Simulation summary

HSE06 gives a neutral copper vacancy in CaCuIn4 (space group P2_1/m, #11) (24-atom cell, chemical potentials of the pure elements) (remark: doubtful: it includes the strain energy of another functional's geometry) a ΔEf of 0.3 eV.

r2SCAN+rVV10 gives iodine at the sulfur position (next to 1 Mo and 2 W) in ordered W0.5Mo0.5SSe (space group Pmm2, #25) (substituted fraction x = 1/8) a substitutional energy of 2.2 eV.

r2SCAN gives a neutral Pt vacancy (site 2 of 3) in Ba2Pt4NiGe3 (space group P-4m2) (30-atom cell, from the pure elements) a ΔEf of 1.2 eV.

LDA predicts that rhodium at the zinc position (site 2 of 3) in 6H-zinc sulfide (space group P6_3mc, #186) (substituted fraction x = 1/18) (remark: doubtful: it includes the strain energy of another functional's geometry) has a substitutional energy of 3.1 eV.

r2SCAN gives Cd substituting for Au in BaAu2Sn (space group R-3m) (1 in 16) a substitutional energy of 0.4 eV.

r2SCAN gives Fe2TlSe2 (space group I4/mmm, #139) a largest local magnetic moment (spin contribution) of 3.263 Bohr magnetons.

PBEsol gives gadolinium at the lanthanum position in LaY5N6 (space group C2/m, #12) (substituted fraction x = 1/4) an a of 6.018 angstrom, a unit-cell parameter b of 10.43 angstrom, a c-axis length of 6.014 angstrom, a doped-site bond distance d_avg, averaged over the 6 nearest neighbours of 2.458 angstrom and a lattice volume change on a per-atom basis of -0.876 %.

r2SCAN gives tantalum on a lattice site in germanium (Ge) (space group P-3m1, #164) (substituted fraction x = 1/36) (remark: doubtful: the cell may not be fully relaxed) a lattice volume change on a per-atom basis of 1.627 %.

PBEsol gives a neutral indium vacancy (next to 2 In and 10 Sn) in In3Sn5 (space group Pmmm, #47) (simulation box of 32 atoms) a DOS near EF (about ±0.4 eV) of 0.524 states/eV per atom.

r2SCAN gives the (100) face of KRh2P2 (space group I4/mmm, #139) (film 7.8 angstroms in thickness) an average nearest-neighbor distance of 2.508 angstrom, a geometric slab thickness excluding atomic radii of 6.306 angstrom and a shortest interatomic contact of 2.225 angstrom.

HSE06 predicts that silver at the palladium position in B2 MnPd (substituted fraction x = 1/16) (remark: doubtful: the result may have an error that comes from the set-up or the analysis) has a largest local magnetic moment (spin contribution) of 4.417 Bohr magnetons.

HSE06 gives a neutral yttrium vacancy in YScN2 (space group R-3m, #166) (simulation box of 28 atoms) (remark: doubtful: the moment doesn't fit the electron count, so bands are partly filled on this k-mesh) a theoretical widest band gap in the vicinity of the Fermi level of 0.864 eV, a theoretical E_gap (HOMO-LUMO) of 0.000 eV, a net spin magnetisation per cell of 2.75 Bohr magnetons and a largest local magnetic moment (spin contribution) of 0.395 Bohr magnetons.

PBEsol predicts that the (010) surface of WPt2 (space group Immm) (7.9 Å film) has a DOS near EF (about ±0.2 eV) of 0.920 states/eV per atom.

PBEsol+DMFT predicts that ordered LaCoGe0.5Si0.5 (space group P4mm, #99) has a long-time d-shell moment in the paramagnet (maximum over sites) of 0.340 Bohr magnetons and a maximum instantaneous local moment of a d shell of 1.433 Bohr magnetons.

PBEsol gives the (11-20) surface of Hf2CSe (space group R3m) (5.1 Å film) a theoretical band-gap energy of 0.0 eV.

LDA predicts that sulfur at the selenium position (site 1 of 4) in ordered In0.75Ga0.25Se (space group P-6m2, #187) (substituted fraction x = 1/24) (remark: doubtful: it includes the strain energy of another functional's geometry) has a substitutional energy of -0.2 eV.

r2SCAN+SOC gives ZrWN (space group P4/nmm, #129) a DOS near EF (about ±0.4 eV) of 0.856 states/eV per atom.

rev-vdW-DF2 predicts that ordered Zr2Si0.5Ge0.5AsTe2 (space group I-42m, #121) has an E_form of -0.9 eV atom⁻¹.

r2SCAN predicts that Ag2HgO4 (space group I41/a) has an a of 5.952 angstrom and a c-axis length of 10.13 angstrom.

r2SCAN+rVV10 predicts that a neutral calcium vacancy in CaRu2P2 (space group I4/mmm, #139) (25-atom cell, chemical potentials of the pure elements) has a ΔEf of 3.4 eV.

r2SCAN gives a neutral Pt vacancy in Hf2PtSi2 (space group P4/mbm) (40-atom cell) an average outward breathing displacement of the defect's nearest neighbours of -0.103 angstrom and a largest displacement magnitude among host-lattice atoms of 0.103 angstrom.

PBEsol gives the (100) surface of AgSbS2 (space group P2/c) (9.8 Å film) a theoretical lowest direct band-gap energy E_dir of 0.826 eV. Experimentally, bulk AgSbS2 (miargyrite, monoclinic, Cc) has a band gap of 1.72 eV (powder, diffuse reflectance spectroscopy).

PET-OMAD-S (machine-learned potential) predicts that BaAuGa (space group P2_13, #198) has an average volume per atom of 27 Å3/atom.

HSE06 predicts that Ti4SiC2Sb (space group P-6m2) (remark: doubtful: it includes the strain energy of another functional's geometry) has an E_form of -0.8 eV atom⁻¹.